[DFT-r2SCAN] AlCu2Zn6 (C2/m, #12): Al NQCC (absolute value) = 20.0 MHz, highest pure quadrupole resonance frequency of aluminum = 5.99 MHz
[DFT-r2SCAN] Li3Ni4Ge4 (I-43m): color coordinate L* = 77, CIELAB a* (+ red, − green) = -8, color parameter b* = -2, metric chroma C*ab = 8
[DFT-r2SCAN] AlSnZr6 (P4/mmm, #123): plasma frequency = 3.02 eV, rms Fermi velocity ⟨v_F²⟩^(1/2) = 3.04 ×10⁵ m/s, resistivity–mean free path product (ρλ) = 18.3 ×10⁻¹⁶ Ω m², minimum plasma energy ħω_p = 2.88 eV, maximum Drude plasma frequency = 3.10 eV, product of bulk resistivity and mean free path (ρ0λ) along the optimal axis = 17.8 ×10⁻¹⁶ Ω m²
[DFT-r2SCAN] NiOTi3 (Cmcm, #63): Ti 3d electron count per atom (filled states) = 2.9, mean energy of the filled titanium 3d states measured from the Fermi level = -2.01 eV, Ni 3d electron count per atom (filled states) = 8.8, mean energy of the filled nickel 3d states measured from the Fermi level = -2.74 eV, O 2p electron count per atom (filled states) = 4.9, mean energy of the filled oxygen 2p states measured from the Fermi level = -7.70 eV
[DFT-r2SCAN] CsAl(SeO4)2 (C2/m): CBM effective mass = 0.63 m_e
[DFT-r2SCAN] Tl2Mg(SO4)2·6H2O (P21/c): bulk modulus B = 27 GPa
[r2SCAN+U] AsNa3Ni3O8 (P-1, #2): average Bader volume per Na atom = 7.9 Å³, average Bader volume per Ni atom = 8.3 Å³, average Bader volume per As atom = 6.0 Å³, average Bader volume per O atom = 13.1 Å³
[r2SCAN+rVV10] BaSr2As6 (Cmmm): electric field gradient Vzz at Ba = 5.76 ×10²¹ V/m², quadrupole asymmetry parameter for barium = 0.28, Ba NQCC (absolute value) = 32.9 MHz, highest pure quadrupole resonance frequency of barium = 16.6 MHz, electric field gradient Vzz at Sr = 3.34 ×10²¹ V/m², quadrupole asymmetry parameter for strontium = 0.38
[DFT-HSE06] TlCdGaF6 (Imma): computed direct band gap = 5.76 eV, bandgap calculated with spin–orbit coupling (SOC) = 5.61 eV, computed smallest direct gap including spin–orbit coupling (SOC) = 5.68 eV
[DFT-r2SCAN] C31H32BrN3O3 (P1, #1): r²SCAN bandgap excluding SOC = 3.19 eV
[r2SCAN+rVV10] BaMnSbF (P4/nmm): maximum sphere-projected spin moment = 4.17 μ_B [experiment: ordered moment = 3.66 μB (tetragonal ZrCuSiAs-type, for Mn, 4 K, neutron powder diffraction)]
[r2SCAN+rVV10 shifted to the HSE06 gap] C9H9ClO (Fdd2, #43): photon energy hν at the 1 per micron onset of direct absorption = 4.33 eV, computed absorption onset relative to the band gap = 0.19 eV, photon energy hν at the 10 per micron onset of direct absorption = 4.41 eV, 589 nm absorption coefficient due to k-conserving transitions = 0.00 per μm, ideal solar cell efficiency η (thickness L = 0.5 μm, direct absorption) = 0.0 %
[r2SCAN+rVV10] Cs2Hg2P2Se6 (C2/m): computed smallest direct gap including spin–orbit coupling (SOC) = 0.92 eV
[r2SCAN+rVV10] Ce2Cs3Se6Y (C2/m, #12): energy above hull (E_hull) = 3 meV atom⁻¹, cohesive energy (E_coh) = 4.66 eV atom⁻¹, ρ = 5.06 g/cm3
[DFT-HSE06] TlGaP2S7 (C2): computed electronic band gap = 2.9 eV
[DFT-r2SCAN] AgC4PN4F2 (Pbcm): electron density-of-states effective mass = 12 m_e, conduction-band effective DOS at 300 K = 1.1e+21 cm⁻³, energy separation between the two lowest conduction bands = 0.00 eV, hole mass = 38 m_e, m*_DOS,h = 18 m_e, effective density of states in the valence band at 300 K = 2e+21 cm⁻³